formula  symmetry  case  functional  remark  result  observed
AlCoB  Cmcm, #63  -  r2SCAN  -  calculated bandgap energy 0.0 eV  -
AlBeZnLiS$_{4}$  I-4, #82  -  G0W0 with spin-orbit coupling  -  calculated bandgap energy 5.1 eV  -
Hf$_{5}$Hg$_{4}$N$_{4}$  R-3m, #166  -  r2SCAN  -  E$_{f}$ -1.1 eV/atom  -
Ir$_{7}$Mn$_{4}$Ge$_{6}$  Im-3m, #229  -  PBEsol  -  max. atomic moment 3.72 μB; μ$_{0M}$ 0.00 T; magnitude of the spin polarisation of the Fermi-level density of states 0.00 %; energy change from FM to the most stable non-FM ordering -39 meV per magnetic atom  ordered moment = 4.11 μB (for Mn, 10 K, neutron powder diffraction)
In$_{2}$MgPbNa$_{4}$Se$_{2}$S$_{6}$  P2/m, #10  -  r2SCAN  -  net magnetization 0.0 μB/atom  -
Li18Cd11Sn9SbHS39  P1  -  HSE06  -  calculated bandgap energy 2.7 eV  -
GeSi$_{8}$As$_{3}$  P3m1, #156  -  HSE06  -  calculated bandgap energy 0.9 eV  -
Na2ZnCoO4  P2/c  -  r2SCAN  -  net magnetization 0.0 μB/atom  -
SrBa$_{2}$O$_{3}$  Immm, #71  put: acceptor, on: cation, density: 19, kelvin: 700, level: hse06-edges  py-sc-fermi, on r²SCAN's energies with HSE06's band edges  -  log10 of the free hole concentration in cm⁻³ at 700 K 17.1; Fermi energy E$_{F}$ above the valence band maximum at 700 K 0.52 eV  -
AgAsS$_{2}$  P-1, #2  -  PBEsol  -  net magnetization 0.0 μB/atom  -
Cs$_{2}$TeBr$_{2}$F$_{4}$  P-1, #2  -  HSE06  -  calculated E$_{g}$^dir 4.04 eV; calculated band-gap energy (incl. SOC) 3.88 eV  -
Sn$_{4}$Ga$_{2}$In$_{2}$Ba$_{5}$Br$_{2}$  R-3m, #166  -  r²SCAN+rVV10  -  density 5.55 g/cc; energy above the lowest-energy combination of other phases 42 meV per atom; cohesive energy of the solid 3.65 eV/atom; DOS at E$_{F}$ 0.10 per eV per atom  -
MgCoGa2  I4/mmm  -  r2SCAN  -  density 6.48 g/cc; cohesive energy of the solid 3.02 eV/atom; DOS at E$_{F}$ 0.41 per eV per atom  -
Ga$_{3}$Ni$_{4}$Si  R3, #146  slab: large  r2SCAN  -  DFT-r2SCAN CH$_{3}$ adsorption energy 0.47 eV  -
W$_{2}$GaCuO$_{8}$  P2/c, #13  -  HSE06  -  calculated bandgap energy 2.0 eV  -
SmCuAl3  #129  -  r2SCAN  -  volume per atom 19 A^3/atom  -
Cu$_{2}$P  Fm-3m, #225  -  revTPSS  -  net magnetization 0.0 μB/atom  -
SrZnTe2  Pnma  (210) surface  r²SCAN+rVV10  -  surface energy σ 0.4 J/m^2  -
LiCuO2  Cmcm  -  r²SCAN+U  -  E$_{f}$ -1.2 eV/atom  -
Nb$_{2}$NiO$_{6}$  Pbcn, #60  (011) slab  r²SCAN+U  perhaps lowered by a distortion  surface energy σ 1.1 J/m^2  -
RbAsSe$_{2}$  P2$_{1}$/c, #14  -  r2SCAN  -  net magnetization 0.0 μB/atom  -
HgIn4As4Se  R3m  -  r²SCAN+rVV10  -  net magnetization 0.0 μB/atom  -
AlBe$_{2}$CuSe$_{4}$  I-4, #82  selenium-site arsenic (AsSe)  the study of a defect (r²SCAN, along one configuration coordinate)  -  width of the acceptor-related luminescence band at room temperature 0.29 eV; defect Huang-Rhys factor S 5.3  -
BiTeOF$_{7}$  P-1, #2  -  r²SCAN+rVV10  -  electron self-trapping energy 1.50 eV; self-trapped electron level depth 3.15 eV; E$_{ST}$ (electron localised on a metal or metalloid) 1.50 eV  -
CrNa$_{3}$O$_{4}$  P-42m, #111  (221) slab  r2SCAN  -  surface energy σ 0.7 J/m^2  -
V$_{7}$La$_{23}$CaBO$_{48}$  Pm, #6  -  HSE06  -  net magnetization 0.2 μB/atom  -
Si  -  hydrogen interstitial defect (H$_\text{i}$)  the study of a defect (r²SCAN, against HSE06's band edges)  -  ΔE$_{f}$ of the defect at midgap under optimal growth conditions for its formation 2.07 eV  -
Sn$_{2}$Hf$_{3}$N$_{2}$  R-3m, #166  -  r2SCAN  -  density 11.63 g/cc; cohesive energy of the solid 6.13 eV/atom; DOS at E$_{F}$ 0.216 per eV per atom  -
Cu$_{2}$NiSr$_{3}$  Cmcm, #63  (010) slab  BEEF-vdW, on RPBE's structures  -  H adsorption energy (BEEF-vdW) -0.36 eV; adsorption energy ΔE$_{ads}$ of N$_{2}$ calculated with the BEEF-vdW functional -0.48 eV; difference in adsorption energies (H minus N$_{2}$) at the BEEF-vdW level 0.12 eV  -
orthorhombic perovskite CeBaO$_{3}$  Pnma, #62  (110) slab  r2SCAN  -  surface energy σ 0.8 J/m^2  -
GaCuSeS  I2$_{1}$2$_{1}$2$_{1}$, #24  -  r²SCANh  -  calculated bandgap energy 1.7 eV  GaCuSeS (I-42d): optical gap = 1.92 eV (temperature not clearly stated, probably 77 K, absorption)
YNdB$_{2}$N$_{4}$  R32, #155  -  HSE06  -  bulk modulus K at the HSE06 level 164 GPa; elastic shear modulus μ at the HSE06 level 78 GPa; Young's modulus calculated with HSE06 202 GPa  -